Simulation summary

Calculations on cubic VFeSb with PBEsol yield a computed smallest direct gap of 0.976 eV. Calculations on tetragonal Cs4Sr4AsPBi2 (space group No. 107) with GW (G₀W₀@HSE06) yield a computed smallest direct gap of 1.609 eV. Calculations on AgSbF6 (space group R-3) with r²SCAN (remark: doubtful: it relaxed to a cell whose proportions differ from the given one's by over 8%) yield a computed smallest direct gap of 2.332 eV. With vdW-DF-cx, we obtain for tetragonal GaAl4As2P3 (space group No. 119) a computed smallest direct gap of 1.375 eV. Calculations on trigonal Ga4P3Sb (space group No. 156) with PBE0-1/3 yield a computed smallest direct gap of 1.448 eV. With TASK, we obtain for Al5P4As (space group I-4m2) (at 4 GPa) a computed smallest direct gap of 2.450 eV. Calculations on trigonal AlSiP (space group No. 156) (-4.5% biaxial (0001) strain at constant perpendicular cell length) with HSE06 yield a computed smallest direct gap of 2.844 eV. With HSE06, we obtain for rhombohedral BaB2TiO6 (space group No. 148) (lattice fixed to that of BaB2HfO6) a computed smallest direct gap of 3.924 eV. With HSE06, we obtain for orthorhombic NaLi2F3 (space group No. 71) a computed smallest direct gap of 9.086 eV, a shear modulus (Hill average) of 28.01 GPa, a Young's modulus (Hill average) of 72.10 GPa, a Poisson's ratio (Hill average) of 0.287, a longitudinal speed of sound in a polycrystal of 6.005 km/s and a transverse speed of sound in a polycrystal of 3.282 km/s. Calculations on rhombohedral InAl3N4 (space group No. 160) (+3.6% (0001) biaxial strain) with DD-r2SCANH yield a computed smallest direct gap of 3.054 eV. Calculations on BaLuO6I (space group P312) (+3% biaxial strain in the (0001) plane) with HSE06 yield a computed smallest direct gap of 4.000 eV, an energy relative to the unstrained cell of 20.23 meV/atom and a mean in-plane stress, positive in tension of 6.420 GPa. Calculations on trigonal MgLaCuP2 (space group No. 156) (-0.8% (11-20) biaxial strain) with HSE06 yield a computed smallest direct gap of 1.858 eV, an energy relative to the unstrained cell of 1.387 meV/atom and a mean in-plane stress, positive in tension of -1.355 GPa. With PBEsol, we obtain for rhombohedral In3Al4P7 (space group No. 160) (+3.6% strain applied along the [1-100] axis) a computed smallest direct gap of 1.416 eV. Calculations on orthorhombic Na4AgI5 (space group No. 71) with vdW-DF3-opt1 yield a computed smallest direct gap of 2.426 eV. With LDA, we obtain for tetragonal PbHg2ZnTe4 (space group No. 115) (remark: doubtful: the gap is so narrow that the bands may be crossed or inverted) a computed smallest direct gap of 0.554 eV. With HSE06, we obtain for rhombohedral magnesium hafnate (space group No. 155) a computed smallest direct gap of 5.431 eV. Calculations on Cd2Hg2ZnS5 (space group R3m) (+1.5% biaxial strain in the (0001) plane, other dimensions held) with DD-RSH-CAM yield a computed smallest direct gap of 1.396 eV. With HSE06, we obtain for In3AlSe6 (space group R3) (-0.75% biaxial strain in the (0001) plane) a computed smallest direct gap of 0.694 eV. Calculations on Pb6HgSTe6 (space group R3m) with HSE06 yield a computed smallest direct gap of 1.012 eV. With r2SCAN+SOC, we obtain for monoclinic Fr2Tl2I3Br (space group No. 6) (-2% strain applied along the [001] axis) a computed smallest direct gap of 2.983 eV. Calculations on monoclinic AsTe2 (space group No. 12) with HISS+SOC yield a computed smallest direct gap of 0.482 eV. Calculations on Cu2GeS2Te (space group Imm2) (+1% uniaxial strain along [010]) with HSE12s yield a computed smallest direct gap of 1.410 eV. With B1WC, we obtain for tetragonal hafnium oxide (+3% (110) biaxial strain) a computed smallest direct gap of 6.009 eV. Measurements on unstrained HfO2 (monoclinic, P21/c) find a smallest direct gap of 5.61 eV (powder, 300 K, diffuse reflectance). With HISS, we obtain for Al5PBi2Sb2 (space group R3m) a computed smallest direct gap of 0.788 eV. With r²SCAN, we obtain for tetragonal InAl2PAs2 (space group No. 119) (under 2 GPa) a computed smallest direct gap of 1.750 eV. Calculations on SiGe (space group P21) (-1% uniaxial strain along [100]) with DD-r2SCANH yield a computed smallest direct gap of 1.356 eV. Calculations on rhombohedral WMoSe4 (space group No. 160) with GW (G₀W₀@HSE06) yield a computed smallest direct gap of 2.138 eV. In experiments on WMoSe4 (alloy, P63/mmc), the smallest direct gap is 1.56 eV (optical absorption at room temperature). Calculations on monoclinic TaNbO2Br4I2 (space group No. 8) (+1.6% strain applied along the [001] axis) with HSEsol yield a computed smallest direct gap of 1.785 eV. Calculations on Ba4PbO5 (space group I4) with HSE06 yield a computed smallest direct gap of 3.804 eV. Calculations on Rb2GaH5 (space group I4mm) with HSE06 yield a computed smallest direct gap of 2.516 eV and a hole mass (harmonic mean over directions) of 1.038 m_e. With PBEsol, we obtain for orthorhombic K3Li2I5 (space group No. 44) a computed smallest direct gap of 3.742 eV. With DD-r2SCANH, we obtain for monoclinic La3Tl3S3TeSe2 (space group No. 8) ([100]–[010] shear strain: +3.6%) a computed smallest direct gap of 2.834 eV.